Simulation summary

compound, space group, system, method, remark, result, experiment
trigonal TiPd2Te4Se2, "P3m1, No. 156", -, PBE+D3(BJ), -, volume 23.0 Å³ per atom, -
monoclinic Zr2GeSiO8, "Pm, No. 6", -, GGA-PBEsol, -, formation energy -2.76 eV per atom, -
PbSiGe2, R3m, "(11-20) surface, 8.5 Å film", LDA, doubtful: it includes the strain energy of another functional's geometry, surface energy 0.77 J/m², -
2H-copper indium oxide, "P6_3/mmc, No. 194", "(11-20) surface plane, 4.9 Å film", LDA, -, ionization potential 4.91 eV, -
trigonal MgZnO2, "P3m1, No. 156", "aluminum atom occupying a magnesium lattice site, under -1.5% of biaxial strain in the (0001) plane, 1 in 9", GGA-PBEsol, -, substitution energy -0.15 eV, -
monoclinic Sn3Ge2SiN8, "Pm, No. 6", -, GGA-PBE, -, lattice constant a 8.402 Å; lattice constant b 3.242 Å; lattice constant c 8.437 Å, -
tetragonal ZrNi4As2, "P4_2/mnm, No. 136", "(001) surface plane, 3.7 Å film", r²SCAN, -, density of states within about 0.2 eV of the Fermi level 0.893 states/eV per atom, -
Zr2Au, I4/mmm, "(100) surface, 9.9 Å film", r²SCAN, -, work function 3.38 eV, -
monoclinic TiMoAl4, "P2/m, No. 10", -, GGA-PBE, -, formation energy -0.31 eV per atom, -
InAl3O6, R3, "Si substituting for Al (site 1 of 3), 1 in 12", GGA-PBEsol, -, lattice constant a 4.966 Å; lattice constant c 13.34 Å; mean distance from the doped site to its 6 nearest neighbours 1.816 Å; change in volume per atom 0.275 %, -
rutile VO2, P42/mnm, "(100) surface, 11.3 Å film", LDA, -, work function 6.03 eV, VO2 (P21/c): work function = 4.81 eV
cubic Ag4Br3Cl, "Pm-3m, No. 221", "zinc atom occupying a silver lattice site (next to 6 Br), 1 in 16", MACE-MPA-0 (machine-learned potential), -, substitution energy -0.31 eV, -
VW2NbS8, Pmm2, "As substituting for S (next to 2 Nb and 1 W), 12.5% As", revTPSS, -, net spin moment of the cell 0.013 μB, -
orthorhombic copper disulfide (CuS2), "Pnnm, No. 58", -, SevenNet-0 (machine-learned potential), -, volume 16.5 Å³ per atom, "CuS2 (P21): volume = 15.50 Å³/atom (293 K, diffraction)"
monoclinic GeSi2N4, "Pm, No. 6", "neutral vacant silicon site (site 1 of 4), 28-atom cell, from the pure elements", GGA-PBE, doubtful: it includes the strain energy of another functional's geometry, formation energy 11.19 eV, -
cesium (Cs), -, "film with its surfaces parallel to the (110) planes, about 8 Å thick, with Cd for the outermost Cs", r2SCAN+D3(BJ), -, work function 2.91 eV, -